Simulation summary

1. CuScW2O8 [C2/c]: DFT (PBEsol) volume 11.2 Å3/atom
2. beta-BiI [C2/m, No. 12], +0.5% strain applied along the [100] axis: DFT (LDA) harmonic mean of the directional hole effective masses 0.722 m0
3. WMoSe2Te2 [P-6m2, No. 187], (0001)-plane biaxial strain: +2.4%, cell clamped out of plane: PBE+D3(BJ) strain energy 14.36 meV per atom, average of the two in-plane principal stresses (tension taken as positive) 4.360 GPa
4. PbTaO3 [Pm-3m]: DFT (PBE) formation enthalpy -2.03 eV/atom
5. InGa2AlSb4 [R3m]: PBE+D3 volume 31.4 Å3/atom
6. InGa3S4 [P3m1, No. 156]: PBE+D3(BJ) K0 34 GPa
7. AgSbSe2 [R-3m, No. 166]: DFT (LDA) formation enthalpy -0.16 eV/atom [observed: AgSbSe2 (Fm-3m): formation enthalpy -0.236 eV/atom (298 K, EMF)]
8. Cd8S5Se3 [P3m1, No. 156]: HSE06@PBE calculated energy band gap 1.52 eV
9. 3C-SiC [F-43m, No. 216]: PBE+D3(BJ) orientationally averaged electronic relative permittivity εr,∞ 6.959, mean long-wavelength refractive index 2.638, ne − no 0.000 [observed: electronic permittivity 6.49 (3C (beta, cubic zinc blende), visible/NIR optical measurements), refractive index 2.65 (cubic, at 589 nm); SiC (phase not stated): size of the birefringence 0.043 (single crystal, at 589 nm)]
10. Ga3AlN2P2 [Cmm2], +2.4% biaxial strain in the (001) plane: DFT (PBEsol) volume 15.5 Å3/atom
11. Al2TaNbO8 [Pnc2], +1.5% biaxial strain in the (100) plane: DFT (PBE) CBM effective mass 1.10 m0
12. rocksalt PbSe: DFT (PBE) calculated energy band gap 0.43 eV [observed: band gap 0.27 eV (cubic, 300 K)]